Formula; Space group; Case; Method; Remark; Mean atomic volume [Å³ per atom]; measured
1T-HfS2; No. 164; +1.5% biaxial strain parallel to (0001); MACE-MPA-0+D3(BJ) (machine-learned potential); -; 22; -
zinc-blende InP; -; +1% [111] uniaxial strain; Vashishta (force field); -; 25; unstrained InP (F-43m): volume 25.03 Å³/atom (diffraction)
Cd3Zn3S5Se; Cm; +0.5% biaxial strain in the (001) plane; Stillinger-Weber (force field); -; 23; -
In2GaAlSe6; No. 146; -; MACE-MPA-0 (machine-learned potential); -; 24; -
PbCd4Se5; No. 139; under 3 GPa pressure; optB88-vdW; -; 24; -
TiAu4; I4/m; -; LDA; -; 16; -
AlBN2; No. 187; -; vdW-DF-C09; -; 11; -
Ge5SiN8; No. 6; -; PET-OMat-S (machine-learned potential); -; 12; -
Sr2HfSnSe6; No. 123; under 2.5 GPa pressure; PBEsol; -; 27; -
Mg2Mn3AlSe8; No. 166; -; MACE-MPA-0 (machine-learned potential); -; 23; -
InGa2Sb3; No. 186; -; PBEsol; -; 31; -
LiBSe2; No. 8; -; PBEsol; -; 19; -
TaVMoO8; No. 8; -; MACE-MPA-0 (machine-learned potential); -; 14; -
CuAgI2; P-4m2; -; SevenNet-0+D3(BJ) (machine-learned potential); -; 30; -
delta-TiN; -; +3% biaxial strain parallel to (110); PET-OMAD-S (machine-learned potential); -; 10; unstrained TiN (Fm-3m): volume 9.51 Å³/atom (diffraction)
Co2Pt3Si10; No. 139; -; PBEsol; -; 14; -
hexagonal MgB2; -; under 9 GPa pressure; PET-OMAD-S (machine-learned potential); -; 9; MgB2 (P6/mmm) at ambient pressure: volume 9.68 Å³/atom (diffraction)
Ni3Sb2PBr; No. 5; +1.5% [100] uniaxial strain; PBEsol; -; 17; -
Y2ScGaAlN5; Cm; -1.5% uniaxial strain along [100]; PET-OMAD-S (machine-learned potential); -; 12; -
Cd3Hg3Zn2Se8; No. 35; -; Stillinger-Weber (force field); -; 27; -
Na2TaNbO6; No. 123; -2% biaxial strain parallel to (001); PET-OMat-S (machine-learned potential); -; 12; -
BaLaBi; I4/mmm; -; MACE-MPA-0 (machine-learned potential); -; 40; -
hexagonal-diamond Ge; -; +2.4% [11-20] uniaxial strain; PBE; -; 25; unstrained Ge (Fd-3m): volume 22.64 Å³/atom (298 K, diffraction)
Pt4Pd2GeSi2; No. 71; -; r2SCAN; -; 16; -
SrHgPBr; Pmm2; -; PBE+D3(BJ); -; 29; -
Ge5Si3; No. 156; under 1 GPa pressure; PBE; -; 22; -
Sn3SSe2; No. 164; -; PBE; -; 27; -
Ti3MoSi4; No. 6; +3% [010] uniaxial strain; PET-MAD-S 1.6 (machine-learned potential); -; 15; -
LiInBr2I2; P2/m; -; PBE+D3(BJ); -; 31; -
Sn; No. 221; under 0.5 GPa pressure; MS2; -; 27; Sn (I41/amd) at ambient pressure: volume 27.06 Å³/atom (298 K, diffraction)
trigonal Se; -; +0.5% biaxial strain parallel to (0001); MACE-MPA-0+D3(BJ) (machine-learned potential); doubtful: it relaxed to a cell whose proportions differ from the given one's by over 8%; 29; unstrained Se (P3121): volume 26.10 Å³/atom (diffraction)
SnGeSi4O12; No. 5; under 2 GPa pressure; PBEsol; -; 13; -